NaCa2Cu2Si2 [Immm, no. 71], (0 0 1) surface / r²SCAN / E_vac − EF: 2.82 eV
Ca3Si4 [C2/c], (100) surface / r²SCAN / surface formation energy: 0.58 J m-2
4H-SiC crystal grown at 1400 °C (anion share 1) with Al incorporated at 10^20.1 cm⁻³ / HSE06 defect energies in mass action (remark: in holes, at the solubility limit) / log10 of the doping limit in cm⁻³: 17.88
ZrTiC [F-43m, no. 216] / r²SCAN / magnetic moment per atom: 0.00 Bohr magnetons per atom
MgCuAs [F-43m, no. 216], (3 1 1) surface / r²SCAN / surface formation energy: 0.99 J m-2
LaPdAs [P6_3/mmc, no. 194] / r²SCAN / volume per atom: 22.4 Å3/atom
Ta5Te2S2 [C2/m] / r2SCAN+rVV10 / volume per atom: 18.6 Å3/atom
spinel LiCrGeO4 [Imma, no. 74] / r2SCAN+U / maximum magnetic moment on an individual atom: 2.43 Bohr magnetons / magnetization: 0.00 T / FM stabilisation energy against the most favourable competing order: -12 meV per magnetic atom
ThCo2Si2 [I4/mmm] / r²SCAN / magnetic moment per atom: 0.29 Bohr magnetons per atom
Si grown at 1200 °C and doped with Ga to 10^20.3 cm⁻³ / HSE (25% exact exchange in Si, 33% in Ge) defect energies in mass action / log₁₀(p/cm⁻³): 20.30 / supersaturation Δμ: 0.146 eV
CeRhSb [P6_3/mmc, no. 194], (10-12) surface / r2SCAN+rVV10 / E_vac − EF: 3.63 eV
AuZr3N2 [P4/nmm, no. 129] / r²SCAN / calculated density: 9.42 g/cm^3 / decomposition energy (negative if stable): 62 meV/atom / atomisation energy per atom: 6.48 eV/atom / D(EF): 0.32 per eV per atom
Mg4PdPt4 [I4/mmm] / r²SCAN / calculated density: 11.76 g/cm^3 / atomisation energy per atom: 4.50 eV/atom / D(EF): 0.284 per eV per atom
PdGe2Te4 [R-3m] / r²SCAN / ΔEf: -0.16 eV/atom
GdGaO3 [Pnma] / r²SCAN / calculated smallest direct band-gap energy Eg,dir: 4.71 eV
KAg2LaCl6 [Pm, no. 6] / a learned potential, which relaxed it where DFT didn't / MLIP-optimized volume: 24.04 Å3/atom / formation energy (MLIP relaxation, no DFT): -1.785 eV/atom / energy above hull after MLIP-only relaxation: 58 meV/atom
rubidium tin bromide [Cmc2_1, no. 36] / r2SCAN+rVV10 / calculated density: 4.29 g/cm^3 / decomposition energy (negative if stable): 22 meV/atom / atomisation energy per atom: 3.06 eV/atom
BaCa3Hf2O7(O2) [Pmc21] / r²SCAN / ΔEf: -3.23 eV/atom
rock-salt ThC [Fm-3m] / r2SCAN+rVV10 / volume per atom: 19.1 Å3/atom
KNaBa2V2O8 [P-3m1, no. 164] / r²SCAN / magnetic moment per atom: 0.00 Bohr magnetons per atom
three-coordinated O vacancy next to the Sn dopant in the polar phase of HfO2 (Δμ(O) = −4.5 eV) / VASP (PBEsol, Makov-Payne) / trap depth of the first electron: 2.67 eV / optical trap depth of the first electron: 3.86 eV / binding energy: 0.162 eV
iron disilicide [C2/m, no. 12] / r²SCAN (remark: the magnetic order is undecided) / magnetic moment per atom: 0.04 Bohr magnetons per atom
LaWN3 [R3c] / r²SCAN / calculated Eg: 1.42 eV; vs observed: band gap = 1.2 eV (powder)
BP incorporating 40% BAs and 10^18.5 beryllium atoms per cm³, grown at 900 °C with anion share 0.25 under a hydrogen pressure of 10^−3 bar and subsequently heat-treated at 575 °C / VASP (PBEsol with hybrid band edges) / log₁₀(p/cm⁻³): 18.27 / supersaturation Δμ: -0.154 eV